First-principles data

[PET-OMat-S (machine-learned potential)] Ba2In6BiSb [Amm2] (remark: doubtful: it relaxed to a cell whose proportions differ from the given one's by over 8%): Voigt–Reuss–Hill shear modulus = 3.61 GPa, Young's modulus (Voigt–Reuss–Hill average) = 10.42 GPa, frequency of the highest optical mode at Γ in the computed cell = 129.5 1/cm, enthalpy of mixing ΔH_mix from the I4mm end members BaIn3Bi and BaIn3Sb = -0.203 meV per atom, ν_H = 0.442, polycrystalline longitudinal sound velocity = 2.341 km s⁻¹
[GW (G0W0@PBE)] SiH3Br [Cmc21], at 4 GPa: calculated minimum direct band gap = 6.631 eV
[r2SCAN] ordered Hf0.5Zr0.5Ge [R-3m]: ρ_calc = 8.543 g cm⁻³, mean nearest-neighbor separation = 2.716 angstrom, lattice parameter along the a axis = 3.851 angstrom, c lattice constant = 18.84 angstrom, mean bond length between the Zr site and its 6 nearest neighbours = 2.733 angstrom
[LDA] Mg2Zn2Se3Te [Cm] (remark: doubtful: it includes the strain energy of another functional's geometry): formation energy from the elements = -0.8 eV atom⁻¹
[HSE06] LaWN2 [P4/mmm]: density of electronic states g(E) within roughly 0.2 eV on either side of the Fermi level = 0.286 states/eV per atom, ⟨v_F⟩ = 7.962 10⁵ m/s
[PBEsol] Li12BiSb3 [Pm-3m]: harmonic average of the effective mass of holes over crystal directions = 0.257 m_e, Voigt–Reuss–Hill shear modulus = 26.31 GPa, Young's modulus (Voigt–Reuss–Hill average) = 62.23 GPa, frequency of the highest optical mode at Γ in the computed cell = 389.1 1/cm, enthalpy of mixing ΔH_mix from the Fm-3m end members Li3Sb and Li3Bi = 1.162 meV per atom, ν_H = 0.183
[HSE06] CsBeAs [P-6m2]: calculated bandgap = 1.4 eV
[r2SCAN] MoAl [Cmmm]: formation energy from the elements = -0.2 eV atom⁻¹
[r2SCAN] CsLiCdO2 [P3m1]: harmonic average of the effective mass of holes over crystal directions = 1.192 m_e
[r2SCAN] Hg3MgSSe3 [Pm] (remark: doubtful: the gap is so narrow that the bands may be inverted): CBM effective mass = 0.04 m_e
[r2SCAN] ordered MgSe0.5S0.5 [P-4m2], 4 + 4 superlattice: lattice thermal conductivity (κ_xx + κ_yy + κ_zz)/3 at 300 K = 14.39 W/m-K, κ_lat ⊥ c at 300 K = 17.02 W/m-K, lattice thermal conductivity κ_L along c at 300 K = 9.122 W/m-K, mean phonon thermal conductivity κ_ph at 300 K, excluding phonon-isotope scattering = 15.32 W/m-K
[PBEsol] Na2CdGeSe2S2 [C2]: formation energy from the elements = -0.7 eV atom⁻¹
[r2SCAN] Cd3HgSTe3 [P3m1], -1.5% uniaxial strain along [11-20]: mean lateral strain ε_lat = 0.507 %
[HSE06] La4Y4Bi3Sb [I4mm]: mean atomic volume = 32 Å^3/atom
[GAM] Hf4PdZn [Cmmm]: formation energy from the elements = -0.3 eV atom⁻¹
[r2SCAN] TiBiSe2 [P-6m2]: net magnetic moment μ = 0.2 μB/atom
[r2SCAN] Cs4Li4Te3Se [I4mm]: harmonic average of the effective mass of holes over crystal directions = 0.859 m_e
[HISS] CuBS2 [I-42d], -1% uniaxial strain along [110]: calculated minimum direct band gap = 3.277 eV [experiment: unstrained CuBS2 (I-42d): band gap 3.61 eV (powder, UV-Vis diffuse reflectance)]
[AM05] Ag3Sn [P63/mmc]: density of electronic states g(E) within roughly 0.2 eV on either side of the Fermi level = 0.265 states/eV per atom
[TASK] Pb3SiO6 [R-3] (remark: doubtful): harmonic average of the effective mass of holes over crystal directions = 0.965 m_e
[PBEsol] CrSnS2 [R-3m] (remark: not the ground state): mean atomic volume = 20 Å^3/atom
[r2SCAN] Pb2TiSnO6 [P4mm] (remark: doubtful): CBM effective mass = 0.84 m_e
[PBEsol] BaSiTe3 [C2/m]: harmonic average of the effective mass of holes over crystal directions = 0.338 m_e
[MS-B86bl] TiMoSiC3 [P3m1]: mean atomic volume = 12 Å^3/atom